Task: estimate the rMS-RPBEl result for monoclinic calcium yttrium hafnium arsenide Ca3YHf2As6 (C2/m, no. 12).
Answer: average DOS within approximately ±0.4 eV of the Fermi level 0.273 states/eV per atom

Task: estimate the optB88-vdW result for a neutral S vacancy in NiPS (Pca21) (24-atom cell).
Answer: average DOS within approximately ±0.4 eV of the Fermi level 0.536 states/eV per atom

Task: estimate the HSE06 hybrid DFT result for tetragonal Sc-Ni-Cu compound ScNiCu (I4mm, no. 107).
Answer: average DOS within approximately ±0.4 eV of the Fermi level 0.492 states/eV per atom

Task: estimate the DFT (PBEsol) result for Sc substituting for Ca in Ca2Pt3CuGa4 (P-4m2) (1 in 8).
Answer: average DOS within approximately ±0.4 eV of the Fermi level 0.484 states/eV per atom

Q: What does HSE06 hybrid DFT give for a Pb atom occupying a Ta lattice site (Pb_Ta) (site 1 of 2) in rhombohedral hafnium tantalum molybdenum carbide HfTa2MoC3 (R3m, no. 160) (1-in-8 replacement)?
A: The average DOS within approximately ±0.4 eV of the Fermi level is 0.141 states/eV per atom.

Q: What does HSE06 hybrid DFT give for a neutral missing Te atom (V_Te) (site 2 of 2) in rhombohedral La8P3NTe4 (R-3m, no. 166) (32 atoms per supercell)?
A: The average DOS within approximately ±0.4 eV of the Fermi level is 0.384 states/eV per atom.

Task: estimate the r2SCAN meta-GGA result for tetragonal Cu-Sn compound Cu2Sn (P4/nmm, no. 129) (remark: doubtful).
Answer: average DOS within approximately ±0.4 eV of the Fermi level 0.305 states/eV per atom

Q: What does DFT (PBEsol) give for a Ni atom occupying an Al lattice site (Ni_Al) in cubic Mo-Al compound MoAl12 (Im-3, no. 204) (4.17% Ni substitution)?
A: The average DOS within approximately ±0.4 eV of the Fermi level is 0.464 states/eV per atom.

Q: What does r2SCAN+rVV10 give for a Ru atom occupying a Rh lattice site (Ru_Rh) in cubic V-Rh compound V7Rh (Im-3m, no. 229) (1-in-4 replacement)?
A: The average DOS within approximately ±0.4 eV of the Fermi level is 1.203 states/eV per atom.

Q: What does DFT (PBEsol) give for a neutral missing Sb atom (Va_Sb) in hexagonal titanium vanadium antimonide Ti6VSb2 (P-62m, no. 189) (27 atoms per supercell)?
A: The average DOS within approximately ±0.4 eV of the Fermi level is 1.120 states/eV per atom.

Task: estimate the mBEEF result for a neutral missing N atom (V_N) (next to 4 Y and 2 Zr) in rhombohedral yttrium zirconium nitride Y5Zr3N8 (R-3m, no. 166) (32 atoms per supercell).
Answer: average DOS within approximately ±0.4 eV of the Fermi level 0.234 states/eV per atom

In experiments on Co2B (I4/mcm), the ordered moment is 0.8 μB (tetragonal CuAl2-type, for Co).
Q: What does r2SCAN+rVV10 give for Co2B (I4/mcm)?
A: The average DOS within approximately ±0.4 eV of the Fermi level is 0.644 states/eV per atom, the electron spin polarization in an energy window around EF is -60.41 % and the largest atomic spin magnetic moment is 1.444 μB.